Computed values

As measured, TaIr3 (Pm-3m) has a density of 20.6 g/cm³ (approximate). When TaIr3 (R-3m) is calculated with DFT-r2SCAN, the crystallographic density Dx is 21.23 g cm⁻³, the mean distance to the closest neighbouring atom is 2.724 Å, the unit-cell parameter a is 5.532 Å, the length of lattice vector c is 20.12 Å and the shortest Ir–X distance (X any atom) is 2.715 Å.
When Pb2Sn2MgS5 (R3m) is calculated with DFT-PBEsol, the ΔHf is -0.7 eV/atom.
We ran DFT-r2SCAN on FeMn (R-3m) (remark: not the ground state; doubtful) and found that its cell volume per atom is 10 Å³/atom.
We ran DD-PBE0 on monoclinic benzene (C6H6) ((001) biaxial strain, ε = +3%) and found that its calculated band-gap energy is 7.1 eV.
We ran DFT-r2SCAN on Sn2Cd3Te5 (R-3m) and found that its density of states within about 0.2 eV of the Fermi energy is 0.190 states/eV per atom.
We ran DFT-r2SCAN on Y4Co4InGa (C2) (FM ordering) and found that its cell volume per atom is 19 Å³/atom.
When BaGe2As2 (P42mc) is calculated with B1WC, the calculated band-gap energy is 0.8 eV.
Experimentally, InP (F-43m) has a volume of 25.27 Å³/atom (diffraction). When wurtzite indium monophosphide (P6_3mc) is calculated with SevenNet-l3i5 (machine-learned potential), the cell volume per atom is 26 Å³/atom.
We ran DFT-r2SCAN on Si7Ge2Sn5 (R3m) ((10-10) biaxial strain, ε = -1.6%) and found that its calculated band-gap energy is 0.0 eV.
We ran DFT-r2SCAN on Ti2MnAu9 (P4/mmm) (remark: without LO-TO splitting) and found that its highest-frequency Γ mode without LO–TO splitting is 201 cm-1.
We ran MS0 on Mg2Hg2S3Se (R-3m) and found that its ΔHf is -0.7 eV/atom.
When ordered MgSe0.125Te0.875 (Fmm2) is calculated with TASK, the directionally averaged hole effective mass (harmonic mean) is 0.808 m_e.